r2SCAN + spin-orbit coupling predicts that ZnRu<sub>6</sub>V<sub>5</sub> in #65 has a magnetocrystalline anisotropy K of 0.022 MJ/m³ and an E<sub>MAE</sub> of 0.0072 meV per magnetic atom.

r2SCAN + spin-orbit coupling gives MnAg<sub>2</sub>AsS<sub>4</sub> in #82 a magnetocrystalline anisotropy K of 0.0027 MJ/m³ and an E<sub>MAE</sub> of 0.0031 meV per magnetic atom.

r2SCAN with HSE06 band edges gives a tungsten-on-calcium antisite in tricalcium tungstate in #14 (site 2a at 0 0 0, in the growth that favours it most) a defect formation enthalpy with the Fermi energy at midgap of -3.15 eV.

r2SCAN + spin-orbit coupling gives MnCaSi in #129 a magnetocrystalline anisotropy K of 0.29 MJ/m³ and an E<sub>MAE</sub> of 0.11 meV per magnetic atom.

HSE06 + spin-orbit coupling predicts that CB electrons in Bi<sub>4</sub>As<sub>2</sub>S<sub>3</sub> in #164 has an absolute Seebeck coefficient S(T = 300 K) at doping level N = 1e+18 cm⁻³ of 25 μV K⁻¹.

DFT-r2SCAN predicts that the Mössbauer signal from 197Au nuclei in Sn<sub>2</sub>AuIrLa in #129 has an Au quadrupole splitting of -0.88 mm/s, a principal component of the electric field gradient at the gold site of -8.31 ×10²¹ V/m² and a η<sub>Q</sub>(Au) of 0.00.

r2SCAN0 gives 1T-titanium disulfide a formation energy from the elements of -1.6 eV atom⁻¹. Measurements on it find a formation enthalpy of -407.1 kJ/mol (A (low-temperature solid), 298 K).

HSE06 + spin-orbit coupling gives alpha-zirconium nitride iodide an intrinsic electron or hole concentration at 900 K of 2.2e+14 cm⁻³.

DFT-r2SCAN predicts that the 193Ir Mössbauer spectrum of IrGeAs in P21/c has an Ir quadrupole splitting of 5.56 mm/s, a principal component of the electric field gradient at the iridium site of 33.7 ×10²¹ V/m² and a η<sub>Q</sub>(Ir) of 0.66.

DFT-r2SCAN predicts that the 197Au Mössbauer spectrum of Zr4AuGa in P4/mcc has an Au quadrupole splitting of 0.53 mm/s, a principal component of the electric field gradient at the gold site of 4.97 ×10²¹ V/m² and a η<sub>Q</sub>(Au) of 0.00.

r2SCAN with HSE06 band edges gives a nitrogen dopant on an oxygen site in α-lithium oxide a (2+/+) level relative to the valence band maximum of 0.04 eV and a (2+/+) level's depth below the conduction band minimum of 6.61 eV.

r2SCAN + spin-orbit coupling gives Fe<sub>2</sub>La<sub>3</sub>Ge<sub>2</sub>N<sub>3</sub> in #139 an orbital magnetic moment of iron with spins along the a axis of 0.050 Bohr magnetons.

DFT-r2SCAN gives the 193Ir Mössbauer spectrum of CaIr2Zn3 in Cmcm an Ir quadrupole splitting of -5.95 mm/s, a principal component of the electric field gradient at the iridium site of -38.1 ×10²¹ V/m² and a η<sub>Q</sub>(Ir) of 0.27.

r2SCAN + spin-orbit coupling predicts that CsCuZrSe3 in Cmcm (remark: The undoped crystal's own electrons and holes change the coefficient by 10 μV/K or more up to 10¹⁹ per cm³ at 600 K and up to 10¹⁹ at 900 K, and the second set's often at heavier doping and lower temperature too. Those values hang on the gap, and on giving electrons and holes the same relaxation time. r2SCAN usually makes a gap too narrow. HSE06 gives these bands a gap of 0.95 eV) has an intrinsic Seebeck coefficient along the a axis at 300 K of -7 μV K⁻¹, an intrinsic Seebeck coefficient along the a axis at 600 K of -57 μV K⁻¹, an undoped thermopower at 600 K with ∇T along b of 5 μV K⁻¹ and an undoped thermopower at 900 K with ∇T along b of -4 μV K⁻¹.

r2SCAN+rVV10 with HSE06 band edges gives BiTeBr on BiOBr a conduction band offset ΔE<sub>c</sub> (positive if lower in the bottom layer) of -0.792 eV.

r2SCAN + spin-orbit coupling gives Pt<sub>6</sub>Ni<sub>5</sub> in #10 a magnetocrystalline anisotropy K of 5.46 MJ/m³, an E<sub>MAE</sub> of 1.0 meV per magnetic atom, an anisotropy field B<sub>a</sub> of 26 T, a hardness parameter κ of 5.01 and a theoretical (BH)_max of 54 kJ/m³.

r2SCAN + spin-orbit coupling predicts that hole carriers in NiTaTe<sub>5</sub> in #63 (remark: The undoped crystal's own electrons and holes change the coefficient by 10 μV/K or more up to 10²¹ per cm³ at 300 K, up to 10²¹ at 600 K and up to 10²¹ at 900 K, and the second set's often at heavier doping and lower temperature too. Those values, of which some even have their sign reversed, hang on the overlap, and on giving electrons and holes the same relaxation time. r2SCAN can close a real gap. HSE06 gives these bands no gap) has an absolute Seebeck coefficient S(T = 900 K) at doping level N = 1e+18 cm⁻³ of -5 μV K⁻¹, an absolute Seebeck coefficient S(T = 900 K) at doping level N = 1e+19 cm⁻³ of -5 μV K⁻¹, an absolute Seebeck coefficient S(T = 900 K) at doping level N = 1e+20 cm⁻³ of -5 μV K⁻¹ and an absolute Seebeck coefficient S(T = 900 K) at doping level N = 1e+21 cm⁻³ of -3 μV K⁻¹.

r2SCAN + spin-orbit coupling gives VNbO<sub>4</sub> in #14 a Nb orbital magnetic moment (spin quantization axis along [1 0 −0.29]) of -0.003 Bohr magnetons and a V orbital magnetic moment (spin quantization axis along [1 0 −0.29]) of -0.036 Bohr magnetons.

DFT-r2SCAN predicts that the Mössbauer signal from 193Ir nuclei in Zn<sub>4</sub>Ir<sub>2</sub>La<sub>3</sub> in #12 has an Ir quadrupole splitting of 4.90 mm/s, a principal component of the electric field gradient at the iridium site of 27.8 ×10²¹ V/m² and a η<sub>Q</sub>(Ir) of 0.97.

r2SCAN + spin-orbit coupling gives Ta2PtSe7 in C2/m (remark: The undoped crystal's own electrons and holes change the coefficient by 10 μV/K or more up to 10²⁰ per cm³ at 300 K, up to 10²¹ at 600 K and up to 10²¹ at 900 K, and the second set's often at heavier doping and lower temperature too. Those values, of which some even have their sign reversed, hang on the overlap, and on giving electrons and holes the same relaxation time. r2SCAN can close a real gap) an undoped Seebeck coefficient α at 300 K (scattering rate ∝ DOS) of -7 μV K⁻¹.

G0W0 from HSE06 predicts that wurtzite-stannite CdCu<sub>2</sub>SiS<sub>4</sub> (on the r2SCAN structure) has a calculated direct band gap of 2.71 eV. Measurements on CdCu2SiS4 (Pmn21) find a band gap of 2.45 eV (orthorhombic).

DFT-r2SCAN predicts that HgZnS2 in Pmn21 has a polaron effective mass m<sub>p</sub>* (holes) of 0.64 m_e.

G0W0 and the Bethe-Salpeter equation, for the lowest exciton, which may be dark or indirect gives Th<sub>2</sub>Cu<sub>3</sub>K<sub>3</sub>S<sub>7</sub> in #63 (on the r2SCAN structure) a calculated E<sub>g</sub>^opt of 2.35 eV. When it is measured, the optical gap is 2.49 eV (at an unstated temperature, by optical spectroscopy).

DFT-r2SCAN gives In<sub>5</sub>Co<sub>2</sub>Ca in #71 a largest magnetic moment from the spin density integrated over an atomic sphere of 1.51 Bohr magnetons.